At the GGA-PBEsol level, zinc-blende TaN (F-43m) shows an average DOS within approximately ±0.2 eV of the Fermi level of 0.657 states/eV per atom, a ⟨vF⟩ of 4.045 10⁵ m/s and an energy per atom referenced to the WC-type structure of 545.1 meV atom⁻¹.
According to DFT-LDA, MnFeCoPt (#119) (remark: not the ground state) has a total magnetic moment per atom of 0.6 μB per atom.
According to HSE, CdBiAsO5 (P-1) (+3% biaxial strain in the (001) plane) has a computed direct band gap of 4.566 eV.
According to r2SCAN+D3(BJ)-ATM+SOC, V2W4C3N3 (P3m1) (on the lattice of Nb2W4C3N3) has an average DOS within approximately ±0.4 eV of the Fermi level of 0.306 states/eV per atom.
At the MS-B86bl level, Zr3Rh (#223) shows a formation energy of -0.3 eV atom⁻¹.
At the r2SCAN+D3(BJ) level, SnF4 (C2/c) shows a computed E_gap of 4.1 eV.
According to vdW-DF-cx, NbMo3Se6Te2 (#156) has a computed E_gap of 0.0 eV.
At the LAK level, Ag2MnWO6 (R3) shows an average electron effective mass of 2.98 m0.
At the GGA-PBEsol level, CsCl-type FeSi (biaxially strained by +1% in the (111) plane) shows an E(ε) − E(0) of 2.456 meV atom⁻¹ and a ⟨σ∥⟩ (tension positive) of 3.899 GPa.
According to DFT-LDA, VRe (#166) (remark: doubtful: it includes the strain energy of another functional's geometry) has a formation energy of 0.1 eV atom⁻¹.
At the DFT-LDA level, Ag6Pd (#148) shows an atomic volume of 16 A^3/atom.
At the GGA-PBEsol level, Hf6CdBi2 (#189) shows a formation energy of -0.1 eV atom⁻¹.
According to r2SCAN+D3(BJ), C18H10Cl2N2O4 (#14) (at a pressure of 4 GPa) has an atomic volume of 9 A^3/atom. In the lab, C18H10Cl2N2O4 (P21/c) at ambient pressure shows a volume of 10.73 Å³/atom (305 K, diffraction).
At the SevenNet-0+D3(BJ) (machine-learned potential) level, C4H11NO2Se (#31) shows a formation energy of -0.3 eV atom⁻¹.
At the SevenNet-l3i5 (machine-learned potential) level, Be2Si2BiAs3 (#5) shows a compression modulus of 61 GPa.
According to r²SCAN, BaPb2 (#62) has a mass per unit volume of 7.868 g cm⁻³, an average distance from each atom to its closest neighbor of 3.280 Å, a lattice parameter along the a axis of 10.07 Å, a lattice parameter b of 7.385 Å, a unit-cell parameter c of 12.53 Å and a Pb-site bond length averaged over the 3 nearest neighbours of 3.113 Å.